Computed values

We ran PET-OMAD-S (machine-learned potential) on YScAlN3 (I4mm) and found that its volume is 12 Å^3/atom.

When KLiTa2O6 (R3) (+3% uniaxial strain along [0001]) is calculated with SevenNet-l3i5 (machine-learned potential), the elastic strain energy is 6.377 meV per atom and the applied uniaxial stress (σ > 0 for tension) is 5.323 GPa.

Measurements on LaCo5 (P6/mmm) find a volume of 14.96 Å³/atom (diffraction). When CaCu5-type LaCo5 is calculated with GGA-PBEsol, the volume is 14 Å^3/atom.

When Co3NiSi8 (C2/m) is calculated with PET-OMat-S (machine-learned potential), the volume is 13 Å^3/atom.

We ran r2SCAN meta-GGA on AuGa3 (Pm-3n) (at 2.5 GPa) (remark: doubtful) and found that its DOS within ~0.2 eV of E_F is 0.374 states/eV per atom.

When Nb2VRe3Ge3 (Ima2) is calculated with GGA-PBE, the unit cell dimension a is 7.097 Å, the b-axis lattice constant is 11.62 Å and the lattice parameter c is 6.821 Å.

We ran r2SCAN meta-GGA on TiCr3O6 (R3) and found that its total magnetic moment per atom is 0.4 μB/atom.

When eta-Cu2In (on the lattice of Ni2In) is calculated with GGA-PBEsol, the DOS within ~0.2 eV of E_F is 0.178 states/eV per atom.